ordered In<sub>0.5</sub>Al<sub>0.5</sub>N (P3m1, #156) was studied in DFT (LDA), where its average volume per atom equals 12.7 Å3/atom. In experiments on TaRu (Pm-3m), the volume is 16.19 Å³/atom (diffraction). Within DFT-PBEsol, B2 TaRu (Pm-3m, #221) is found to have an average volume per atom of 15.5 Å3/atom. Within DFT-PBEsol, HfVS<sub>4</sub> (P2<sub>1</sub>/c, #14) is found to have an average volume per atom of 18.6 Å3/atom. MgSn4O5 (P63mc) was studied in DFT-PBEsol, where its average volume per atom equals 17.8 Å3/atom. Ga<sub>2</sub>InSb<sub>3</sub> (P3m1, #156) was studied in PET-MAD-S 1.6 (machine-learned potential), where its average volume per atom equals 30.9 Å3/atom. Within DFT (LDA), Li<sub>2</sub>CaZrO<sub>4</sub> (P-3m1, #164) is found to have an average volume per atom of 12.7 Å3/atom. Experiment gives unstrained Ge (Fd-3m) a volume of 22.63 Å³/atom (298 K, diffraction). Within DFT-PBE, 4H-Ge (P6<sub>3</sub>/mmc, #194) (under biaxial strain of -1.5% in the (0001) plane) is found to have an average volume per atom of 23.4 Å3/atom. Zn<sub>2</sub>Cd<sub>2</sub>SeTe<sub>3</sub> (R3m, #160) was studied in PET-MAD-S 1.6 (machine-learned potential), where its average volume per atom equals 30.2 Å3/atom. Sr<sub>2</sub>HfSnO<sub>6</sub> (Fm-3m, #225) was studied in DFT (r2SCAN), where its average volume per atom equals 13.6 Å3/atom. Li<sub>2</sub>SrTa<sub>2</sub>Se<sub>7</sub> (I4/mmm, #139) was studied in DFT-PBE, where its average volume per atom equals 23.8 Å3/atom. HfTiBN (R3m, #160) (under biaxial strain of +1% in the (0001) plane) was studied in DFT-PBE, where its average volume per atom equals 11.8 Å3/atom. Within DFT-PBEsol, Ru<sub>3</sub>Co<sub>2</sub>Ni (Cmmm, #65) is found to have an average volume per atom of 11.8 Å3/atom.